Computed values

DFT-PBEsol run on Mg3CdO4 (Pm-3m) finished: volume = 10.7 Å³ per atom
RPBE run on L10 NiFe (P4/mmm) finished: net magnetic moment = 1.60 μB per atom [measured: Fe0.5Ni0.5 (alloy, Fm-3m): saturation moment per atom = 1.65 μB (magnetisation)]
DFT-r2SCAN run on ordered Zr0.5Ti0.5Se2 (P2/m, No. 10), sheet, 2 layers thick (remark: doubtful) finished: density of states within about 0.2 eV of the Fermi level = 0.106 states/eV per atom
DFT-PBEsol run on HfNb2CN2 (P-3m1, No. 164), neutral Hf vacancy defect, 24-atom supercell, elemental reference states finished: formation energy = 2.44 eV
DFT-PBEsol run on PtNiSi2 (Pmc2_1, No. 26) finished: density of states within about 0.2 eV of the Fermi level = 0.229 states/eV per atom
PBE0@PBE run on HfZrSi2O8 (I-4m2, No. 119) finished: calculated widest gap near the Fermi level = 7.588 eV, calculated gap between filled and empty levels = 7.588 eV
DFT-r2SCAN run on AlIn2GaP3As (P1) finished: energy of mixing from In3GaP3As and Al3GaP3As in the Cm structure = 8.473 meV/atom
DFT-PBEsol run on Mn2BiAs (P-6m2), (11-20) surface, 7.6 Å film finished: density of states within about 0.2 eV of the Fermi level = 0.556 states/eV per atom, spin polarisation near the Fermi level = 0.59 %, largest spin moment on one atom = 3.164 μB
HSE06@PBE run on Li2AgSb(100) (Cmcm, No. 63), d_slab = 12.1 Å finished: electron affinity = 2.91 eV
DFT-PBE run on NiCuSi (F-43m) finished: density of states within about 0.2 eV of the Fermi level = 0.484 states/eV per atom, mean Fermi velocity = 8.145 10⁵ m/s
PBE0@PBE run on Al3PN2 (Cmc21), (110) surface, 15.1 Å film finished: electron affinity = 2.65 eV
DFT-PBEsol run on Ge4Si3 (R3m), neutral Ge vacancy (site 1 of 8), 42-atom cell finished: mean outward shift of the defect site's first shell of neighbours = -0.606 Å, largest shift of a host atom = 1.974 Å
DFT (LDA) run on 1T-tantalum(IV) selenide (P-3m1, No. 164), sheet, 4 layers thick finished: density of states within about 0.2 eV of the Fermi level = 0.510 states/eV per atom
DFT-PBE run on ferroelectric lithium metatantalate(11-20) (R3c, No. 161), d_slab = 10.3 Å finished: electron affinity = 3.33 eV
DFT-PBE run on ordered Ge0.75Si0.25 (P3m1, No. 156), Ga substituting for Ge (site 2 of 6), 1 out of 24 finished: substitution energy = 0.24 eV
PET-MAD-S 1.6 (machine-learned potential) run on NiSi2 (Fm-3m), (111) surface, 9.3 Å film finished: surface energy = 1.28 J/m²
MACE-MPA-0 (machine-learned potential) run on Co3Pt2Ni3 (P4mm, No. 99) finished: formation energy = -0.07 eV per atom
DFT-PBEsol run on MgCdSSe (Pmm2, No. 25), N substituting for Se (site 1 of 3), 1 out of 6 (remark: doubtful: the moment doesn't fit the electron count, so bands are partly filled on this k-mesh) finished: net spin moment of the cell = 0.824 μB, largest spin moment on one atom = 0.219 μB
TPSS run on Ti2MoCN2 (P-6m2, No. 187) finished: density of states within about 0.4 eV of the Fermi level = 0.560 states/eV per atom
rev-vdW-DF2 run on Hf3ZrTi2C3N3 (P31m, No. 157) (remark: doubtful: it includes the strain energy of another functional's geometry) finished: formation energy = -1.37 eV per atom
MS2 run on β-brass (CuZn) (Pm-3m), (110) surface, 12.3 Å film finished: density of states within about 0.2 eV of the Fermi level = 0.292 states/eV per atom
LAK run on scandium(III) nitride (ScN), (001) film, approximately 11 Å thick, with Y on the outermost Sc sites finished: electron affinity = 1.89 eV
DFT-HSE06 run on ordered MgTe0.5S0.5 (P-4m2, No. 115) finished: calculated widest gap near the Fermi level = 2.463 eV, calculated gap between filled and empty levels = 2.463 eV
DFT-PBE run on vacancy-ordered double perovskite dicesium tin hexaiodide(111), d_slab = 20.9 Å finished: mean distance to the nearest neighbour = 3.189 Å, distance between the film's outermost nuclei = 17.29 Å, shortest distance between two atoms = 2.898 Å